Crystal; Space group; Case; Functional; Remark; Result; observed
Ta-Nb-Ir compound TaNb3Ir5; No. 44; -; GGA-PBEsol; -; ΔE_f -0.51 eV per atom; -
RaCoN3 (radium cobalt nitride); No. 12; (010) surface plane, 4.5 Å film; HISS; -; E_vac − E_CBM 1.56 eV; -
cerium disilicide; No. 141; (110) surface plane, 10.0 Å film; optB86b-vdW; doubtful: it includes the strain energy of another functional's geometry; surface energy per unit area 1.23 J/m^2; -
Sr-Ag-Bi compound Sr2AgBi; No. 225; -; r²SCAN; -; cell volume per atom 32.4 Å³/atom; -
HfSn2S2Se4; No. 12; two-dimensional structure, 1 layer; rVV10; -; cleaving energy 0.35 J/m^2; -
chalcopyrite magnesium germanium diarsenide; -; -; HSE; -; "calculated maximum bandgap in the neighbourhood of the Fermi energy 1.503 eV; calculated energy gap between occupied and unoccupied states 1.503 eV"; -
Y2C3N6; No. 12; -; r²SCAN; -; "unit-cell edge length a 14.30 angstrom; unit-cell edge length b 3.779 angstrom; c-axis length 5.220 angstrom; conventional unit-cell parameter β 95.94 °"; -
Ir3S8 (iridium sulfide); No. 148; arsenic replacing sulfur (As_S) (3-fold site), 1 in 24; r²SCAN; -; DOS near E_F (about ±0.4 eV) 0.207 states/eV per atom; -
Rb-Sn-Bi compound RbSnBi; No. 186; aluminum replacing tin (Al_Sn), 1 in 8; r²SCAN; -; energy of substitution 0.76 eV; -
Cd2ZnSeTe2; No. 36; (100) surface plane, 13.2 Å film; rMS-RPBEl; -; E_vac − E_CBM 3.72 eV; -
AuCu3-type YTl3; -; -; PET-MAD-S 1.6 (machine-learned potential); -; cell volume per atom 26.5 Å³/atom; volume = 25.71 Å³/atom (diffraction)
BiSbSeTe2; P2/m; -; HSE06+D3; -; calculated band gap 0.46 eV; -